Simulation summary

The (10-10) surface plane of B4 zinc monoxide (slab thickness = 5.6 Å) was studied in DFT (PBEsol), where its ionization potential equals 5.88 eV. In experiments on it, the ionisation energy is 7.82 eV ((10-10) face).
Within optB86b-vdW, a sheet of Al2TeSe (remark: doubtful) is found to have an ionization potential of 5.49 eV.
The (100) surface plane of HfGeO4 (hafnium germanate) [Cmmm, No. 65] (slab thickness = 16.5 Å) was studied in HSE06@PBE, where its ionization potential equals 9.07 eV.
Within r2SCAN+D3(BJ), a sheet of WMo2S3Se3 [Cm, No. 8] (N = 2 layers) (remark: doubtful) is found to have an ionization potential of 5.12 eV.
Within PW91, the (010) surface plane of In2GaAl2As5 [Cm, No. 8] (slab thickness = 6.2 Å) is found to have an ionization potential of 5.09 eV.
Within DFT (PBE), the (11-20) surface of GeSiCSn [P3m1] (3.7 Å film) is found to have an ionization potential of 4.74 eV.
Within AM05, the (11-20) surface plane of Al2AsBi [P3m1, No. 156] (slab thickness = 8.6 Å) is found to have an ionization potential of 4.52 eV.
Within r2SCAN+rVV10, a sheet of β-zirconium(II) iodide (N = 2 layers) (remark: doubtful: the result may have an error that comes from the set-up or the analysis) is found to have an ionization potential of 4.21 eV.
The (11-20) surface plane of PbCdTe2 [R-3m, No. 166] (slab thickness = 9.0 Å) was studied in DFT (LDA), where its ionization potential equals 4.86 eV.
The (010) surface of TaNbP2 [Pc] (14.1 Å film) was studied in DFT (PBE), where its ionization potential equals 4.10 eV.
Within hybrid DFT (HSE06), neutral S on the Mo site in a sheet of MoS2 (moly disulfide) (in-plane strain εxx = εyy = -2.4%, 36 atoms per cell) is found to have an ionization potential of 5.82 eV.
A sheet of HfSnS4 [P2/m, No. 10] (N = 2 layers) was studied in rSCAN, where its ionization potential equals 6.95 eV.